alane (100) (Pnnm), d_slab = 8.1 Å
functional: LDA
theoretical energy band gap: 2.26 eV
experiment: bulk AlH3 (R-3c): optical gap = 3.72 eV (powder, UV-vis diffuse reflectance absorption edge)

Ge3Si3N8 (Pm), neutral Ge vacancy (site 1 of 3), 28-atom cell
functional: LDA
remark: doubtful: the moment doesn't fit the electron count, so bands are partly filled on this k-mesh
total spin magnetic moment of the cell: 3.864 μB
largest atomic spin magnetic moment: 0.693 μB

WGe2 (Immm), Ti substituting for W, under +0.8% of biaxial strain in the (100) plane, 1 in 9
functional: SevenNet-0 (machine-learned potential)
substitutional energy: -1.13 eV

Tl2TiF6 (P-3m1)
functional: SevenNet-0 (machine-learned potential)
E_form: -2.75 eV per atom

RuPtO4 (Cmmm)
functional: PBE
total magnetic moment per atom: 0.09 Bohr magnetons per atom

HfZrNb4C2N4 (C2/m)
functional: MACE-MPA-0 (machine-learned potential)
E_form: -1.07 eV per atom

Sr3ZrTi2O9 (P-3m1), neutral Ti vacancy, 30-atom simulation cell, with respect to the elemental phases
functional: LDA
E_f: 16.79 eV

Sr2ZrTiO6 (Pmm2)
functional: RPBE
theoretical energy band gap: 2.46 eV

GeSb2Se2Te2 (R3m), two-dimensional structure, 1-layer-thick film
functional: PBEsol
theoretical Eg^dir: 0.778 eV

ZrNi, slab model of the (001) surface, thickness ~8 Å, Si replacing the outermost Ni atoms
functional: PBE
mean nearest-neighbor separation: 2.592 angstrom
geometric thickness (center to center of the outermost atoms): 6.268 angstrom
nearest-neighbour distance from a substitution site to the rest of the slab: 2.532 angstrom

K2NaAu3Sb2 (R-3m)
functional: PBEsol
theoretical energy band gap: 0.87 eV

SnGeO4 (Cmmm), (100) surface, 6.5 Å film
functional: PBE
VBM depth below vacuum: 8.02 eV

AlCu (P-6m2), (11-20) surface, 4.1 Å film
functional: PBEsol
theoretical energy band gap: 0.00 eV
experiment: bulk AlCu (C2/m): band gap = 0 eV (metallic, no gap)

In2NP (11-20) (P3m1), d_slab = 5.8 Å
functional: PW91
VBM depth below vacuum: 5.15 eV

ScAlN2 (P4/mmm), (110) surface, 8.7 Å film
functional: PBEsol
remark: doubtful: it includes the strain energy of another functional's geometry
E_surf: 1.17 J m⁻²

MnP-type nickel germanide
functional: PBE
electronic DOS in a window of about ±0.2 eV centered on the Fermi energy: 0.276 states/eV per atom

GaB3Sb4 (P-43m)
functional: WC
remark: doubtful: the k-mesh, or the interpolation on it, may be too coarse
VRH shear modulus G: 51.56 GPa
VRH Young's modulus: 129.3 GPa
elastic stiffness constant C11: 143.5 GPa
elastic stiffness constant C12: 59.40 GPa
elastic stiffness constant C44: 59.09 GPa
isotropic Poisson ratio (VRH): 0.254

ordered In0.5Ga0.5As (11-20) (R3m), d_slab = 6.3 Å
functional: PBE
mean nearest-neighbor separation: 2.546 angstrom
film thickness t from the outermost nuclear positions: 4.935 angstrom
minimum nearest-neighbour distance: 2.455 angstrom

orthorhombic germanium monosulfide (Pnma), two-dimensional structure, 2L
functional: rev-vdW-DF2
CBM depth below vacuum: 3.68 eV
experiment: GeS (Pnma): electron affinity = 4.11 eV (photoemission ionisation energy minus band gap)

Sc3GaAlN5 (Cm)
functional: PBEsol
V/N: 10.3 Å³ per atom

4H-silicon carbide (10-10), H-terminated 8.0 Å slab
functional: PBEsol
surface energy γ relative to the bulk crystal and gas-phase H2: -0.006 J m⁻²

ZrNb2CN2 (C2/m), Hf at the Zr position, on 1 of 5 sublattice sites
functional: r2SCAN
unit-cell parameter a: 5.529 angstrom
b: 9.488 angstrom
cell length c: 3.197 angstrom
average distance from the dopant site to its 6 nearest neighbors: 2.240 angstrom
lattice volume change on a per-atom basis: -0.292 %

NiAgCu4 (010) (Cm), d_slab = 7.4 Å
functional: RPBE
E_surf: 1.39 J m⁻²

InGaPSb (11-20) (R3m), d_slab = 8.5 Å
functional: PBEsol
VBM depth below vacuum: 4.88 eV